{"compound": "B3Al2Sb5", "space_group": "C2", "method": "MACE-MPA-0 (machine-learned potential)", "bulk modulus [GPa]": 78}
{"compound": "Hg4 Se3 Te1", "space_group": "No. 156", "method": "SevenNet-0+D3(BJ) (machine-learned potential)", "bulk modulus [GPa]": 45}
{"compound": "CuAu-ordered InGaSb2", "space_group": "No. 115", "method": "DFT (PBE)", "bulk modulus [GPa]": 40}
{"compound": "body-centered cubic Ba", "method": "SCAN", "bulk modulus [GPa]": 8, "measured": "bulk modulus 10.3 GPa (bcc, 298 K, annealed)"}
{"compound": "In2GaPSb2", "space_group": "I-4m2", "method": "PET-OMAD-S (machine-learned potential)", "bulk modulus [GPa]": 50}
{"compound": "In1 Te1 Th1", "space_group": "No. 129", "method": "r2SCAN meta-GGA", "bulk modulus [GPa]": 71}
{"compound": "Al1 N3 Sc2", "space_group": "No. 164", "method": "DFT (PBE)", "bulk modulus [GPa]": 211}
{"compound": "Cd2 Hg1 Mg1 S4", "space_group": "No. 38", "method": "PET-MAD-S 1.6 (machine-learned potential)", "bulk modulus [GPa]": 58}
{"compound": "YScN2", "space_group": "C2/m", "method": "PET-MAD-S 1.6+D3(BJ) (machine-learned potential)", "bulk modulus [GPa]": 164}
{"compound": "N2 Ta1 Ti1", "space_group": "No. 44", "method": "optB88-vdW", "bulk modulus [GPa]": 299}
{"compound": "Ag1 Ru3", "space_group": "No. 221", "method": "DFT (PBEsol)", "bulk modulus [GPa]": 265}
{"compound": "Hg1 Mg2 S6 Zn3", "space_group": "No. 156", "method": "MACE-MPA-0+D3(BJ) (machine-learned potential)", "bulk modulus [GPa]": 66}
{"compound": "In1 N2 Sc1", "space_group": "No. 123", "method": "DFT-LDA", "bulk modulus [GPa]": 203}
{"compound": "Al4 S1 Se3", "space_group": "No. 187", "method": "PET-MAD-S 1.6+D3(BJ) (machine-learned potential)", "bulk modulus [GPa]": 32}
{"compound": "2H-AlP", "method": "GFN1-xTB (tight binding)", "bulk modulus [GPa]": 68, "measured": "AlP (F-43m): bulk modulus 95 GPa"}
{"compound": "Ag9 In1 Sb1 Sn1", "space_group": "No. 99", "method": "SevenNet-l3i5 (machine-learned potential)", "bulk modulus [GPa]": 77}
{"compound": "6H-ZnS", "method": "r2SCAN meta-GGA", "bulk modulus [GPa]": 78, "measured": "ZnS (zincblende, F-43m): bulk modulus 77 GPa"}
{"compound": "Cu2 Ga1 In1 O4", "space_group": "No. 164", "method": "r2SCAN meta-GGA", "bulk modulus [GPa]": 152}
{"compound": "O3 Si1 Zn1", "space_group": "No. 72", "system": "initial symmetry C2/c", "method": "SevenNet-0 (machine-learned potential)", "bulk modulus [GPa]": 110, "measured": "O3 Si1 Zn1 (ilmenite): bulk modulus 216 GPa (K' assumed 4, static compression XRD)"}
{"compound": "L12 Pt3Fe", "space_group": "Pm-3m", "method": "r2SCAN meta-GGA", "remark": "not the ground state", "bulk modulus [GPa]": 247}
{"compound": "Mn", "space_group": "No. 225", "method": "PET-OMAD-S (machine-learned potential)", "bulk modulus [GPa]": 277, "measured": "Mn (I-43m): bulk modulus 131 GPa (powder, X-ray diffraction in a diamond anvil cell to 42 GPa)"}
{"compound": "C1 Sn1", "space_group": "No. 216", "system": "using the TiC cell parameters", "method": "DFT (PBEsol)", "bulk modulus [GPa]": 321}
{"compound": "PbSrZr2O6", "space_group": "Fm-3m", "method": "DFT (PBEsol)", "bulk modulus [GPa]": 169}
{"compound": "Sc3AlN", "space_group": "Pm-3m", "method": "MACE-MPA-0 (machine-learned potential)", "bulk modulus [GPa]": 105}
{"compound": "Al5 As1 N4", "space_group": "No. 82", "method": "DFT (PBEsol)", "bulk modulus [GPa]": 160}
{"compound": "Al1 O3 Sc1", "space_group": "No. 160", "method": "DFT (PBEsol)", "bulk modulus [GPa]": 206, "measured": "Al1 O3 Sc1 (orthorhombic perovskite, Pnma): bulk modulus 232 GPa (298 K)"}
{"compound": "O5 Sb1 Ta1", "space_group": "No. 6", "method": "DFT (PBEsol)", "bulk modulus [GPa]": 181}
{"compound": "O6 Sn1 Sr2 Zr1", "space_group": "No. 225", "method": "DFT (PBEsol)", "bulk modulus [GPa]": 162}
{"compound": "Pb1 Se5 Zn4", "space_group": "No. 44", "method": "MACE-MPA-0 (machine-learned potential)", "bulk modulus [GPa]": 46}
{"compound": "cubic ZrO2", "space_group": "No. 225", "method": "PET-MAD-S 1.6 (machine-learned potential)", "bulk modulus [GPa]": 246, "measured": "ZrO2 (cubic, Fm-3m): bulk modulus 239 GPa (film, nanostructure, nanocrystalline, 5-10 nm grains, stabilizer-free, derived from indentation, nanoindentation)"}
{"compound": "Hg4STe3", "space_group": "Pmm2", "method": "DFT (PBEsol)", "bulk modulus [GPa]": 45}
{"compound": "Mo3 N4 W1", "space_group": "No. 187", "method": "PET-OMAD-S (machine-learned potential)", "bulk modulus [GPa]": 349}